Simulation summary

chalcopyrite InCuTe2 by LDA -> calculated least direct gap 0.05 eV; vs experiment: band gap 0.95 eV
sodium beta-alumina (Al11NaO17) by GGA-PBEsol -> lattice constant a 5.611 Å, lattice constant c 22.626 Å; vs experiment: a = 5.602, c = 22.626 Å (diaoyudaoite, single crystal)
NbI5 (P-1) by HSE -> lattice constant a 7.571 Å, lattice constant b 8.112 Å, lattice constant c 10.771 Å, cell angle α 109.73 degrees, cell angle β 91.35 degrees, cell angle γ 115.62 degrees; vs experiment: a = 7.591, b = 10.322, c = 6.977 Å (X-ray diffraction, on the paper's own axes)
B2 AlFe by vdW-DF3-opt2 -> volume 11.6 Å³/atom; vs experiment: volume 12.32 Å³/atom (diffraction)
inverse spinel Fe2CuO4 (Imma) by PBE0 -> lattice constant a 5.804 Å, lattice constant b 5.759 Å, lattice constant c 8.827 Å
C15 Fe2Zr (Fd-3m) by optB88-vdW -> spin moment of Zr 0.38 μB, spin moment of Fe 1.82 μB; vs experiment: ordered moment -0.32 μB (single crystal, for Zr, 4.2 K, polarized and unpolarized neutron diffraction), ordered moment 1.56 μB (MgCu2 type, for Fe)
cotunnite (PbCl2) (Pnma), on the r2SCAN+rVV10 structure by DD-RSH-CAM with spin-orbit coupling -> calculated least direct gap 5.12 eV; vs experiment: band gap 4.88 eV (orthorhombic, 298 K)
Na2B8O13 (P21/c) by HSE06+D3 -> calculated least direct gap 7.39 eV
inverse spinel Fe2MgO4 (Imma) by r²SCAN+D3 (remark: D3 may have made this false) -> net magnetic moment 0.00 μB/atom; vs experiment: Fe2MgO4 (spinel, Fd-3m): saturation moment per atom 0.157 μB
BaB6 (Pm-3m) by BLYP -> isotropic shear modulus 124 GPa, isotropic Young's modulus 286 GPa, isotropic Poisson's ratio 0.152, elastic constant C11 357 GPa, elastic constant C12 26.6 GPa, elastic constant C13 26.6 GPa; vs experiment: Young's modulus 385 GPa (CaB6 type)
rhombohedral TaAgO3 (R3c) by r²SCANh -> calculated band gap 3.21 eV
AuBe5-type ZrNi5 (F-43m) by r²SCAN+D3 -> formation energy -0.30 eV/atom; vs experiment: formation enthalpy -210 kJ/mol
NaSc(SeO3)2 (Pnma) by GGA-PBE -> volume 15.1 Å³/atom; vs experiment: volume 14.24 Å³/atom (298 K, diffraction)
Rh2GdSi2 (I4/mmm) by r²SCAN (remark: in its own antiferromagnetic order) -> net magnetic moment 0.00 μB/atom
diamond cubic Si (Fd-3m), on the r2SCAN structure by G₀W₀@r²SCAN -> calculated band gap 1.33 eV; vs experiment: band gap 1.1 eV (bulk)
Cu3MgO6H6Cl2 (P-3m1) by GGA-PBE -> longitudinal speed of sound 4.78 km/s, transverse speed of sound 2.69 km/s, Debye temperature 392 K
triclinic WCuO4 by r²SCAN -> formation energy -1.79 eV/atom; vs experiment: formation enthalpy -1105 kJ/mol, or -1.9088 eV/atom (298 K)
Cs2Hg3I8 (Cm) by r²SCANh -> lattice constant a 7.511 Å, lattice constant b 22.313 Å, lattice constant c 7.929 Å, cell angle β 109.52 degrees
BaN6 (P21/m) by PBE0 -> electronic permittivity 2.83
spinel MoNa2O4 by optB86b-vdW -> lattice constant a 9.109 Å; vs experiment: a = 9.108 Å (spinel, 298 K)
AlB2-type HfB2 (P6/mmm) by revPBE+D3 -> bulk modulus 263 GPa; vs experiment: bulk modulus 222 GPa
antiferroelectric orthorhombic HfPbO3 by HSE06+D3 -> isotropic shear modulus 83.3 GPa, isotropic Young's modulus 210 GPa, isotropic Poisson's ratio 0.258, elastic constant C11 220 GPa, elastic constant C12 99.4 GPa, elastic constant C13 66.5 GPa
VAgK2S4 (Fddd) by AM05 -> lattice constant a 5.705 Å, lattice constant b 13.131 Å, lattice constant c 22.586 Å; vs experiment: a = 5.807, b = 12.939, c = 22.296 Å (diffraction, on the paper's own axes)
zircon-type VTbO4 by vdW-DF2 -> isotropic shear modulus 48.6 GPa, isotropic Young's modulus 129 GPa, isotropic Poisson's ratio 0.327, elastic constant C11 229 GPa, elastic constant C12 41.4 GPa, elastic constant C13 78.3 GPa; vs experiment: C11 240 GPa, C12 55 GPa
AlNdO3 perovskite (R-3c), structure from r2SCAN with the rVV10 vdW correction by r²SCAN (remark: of the electrons alone, at long wavelengths) -> refractive index 2.06, birefringence 0.0269
zinc-blende BeS (F-43m) by GGA-PBE -> volume 14.5 Å³/atom
clinopyroxene MgCaSi2O6 by HSE -> isotropic shear modulus 69.5 GPa, isotropic Young's modulus 172 GPa, isotropic Poisson's ratio 0.235, elastic constant C11 201 GPa, elastic constant C12 68.2 GPa, elastic constant C13 54.9 GPa; vs experiment: shear modulus 67 GPa (pyroxene, 300 K), Young's modulus 160.3 GPa (diopside), Poisson's ratio 0.26 (diopside, polycrystal, quasi-isotropic average)
rock-salt EuTe (Fm-3m) by vdW-DF2 -> isotropic shear modulus 21.5 GPa, isotropic Young's modulus 52.4 GPa, isotropic Poisson's ratio 0.219, elastic constant C11 77.5 GPa, elastic constant C12 7.8 GPa, elastic constant C13 7.8 GPa; vs experiment: C11 93.6 GPa (77.6 K), C12 6.7 GPa (single crystal, 77.6 K, ultrasonic velocities)
Nd3Ni13B2 (P6/mmm) by MS2 (remark: 4f moments left out) -> spin moment of Ni 0.56 μB
Zn2GeO4 (R-3), at the r2SCAN geometry by B3LYP -> calculated least direct gap 4.33 eV; vs experiment: band gap 4.9 eV (300 K)
BiAgP2Se6 (R-3) by RPBE (remark: it relaxed far from the starting structure) -> volume 36.0 Å³/atom; vs experiment: volume 25.30 Å³/atom (293 K, diffraction)
Pb3BiP3O12 (Cc), at the r2SCAN geometry by r²SCAN0 -> calculated least direct gap 6.16 eV